Calculated properties

Crystal, Symmetry, Case, Functional, Result, lab value
β-Pt2Si, -, "biaxial ε∥ = -2.4%, (0001) plane", PW91, calculated VBM–CBM gap 0.00 eV, -
trirutile-type Ta2MgO6, -, "ε_[001] = +0.8%, uniaxial", PBEsol, average lateral strain -0.234 %, -
double perovskite NbScBa2O6, -, -, PBE+D3(BJ), Hill shear modulus 95.56 GPa; E_Hill 237.1 GPa; isotropic Poisson ratio (VRH) 0.240; longitudinal sound velocity vl (polycrystalline) 6.798 km/s; transverse sound velocity vt of the polycrystalline aggregate 3.973 km/s, -
orthorhombic Zn2MgO3, "Cmc2_1, orthorhombic", -, RPBE, calculated minimum vertical band gap 1.772 eV, "Zn2MgO3 (alloy, P63mc): band gap = 3.99 eV (film, optical transmission)"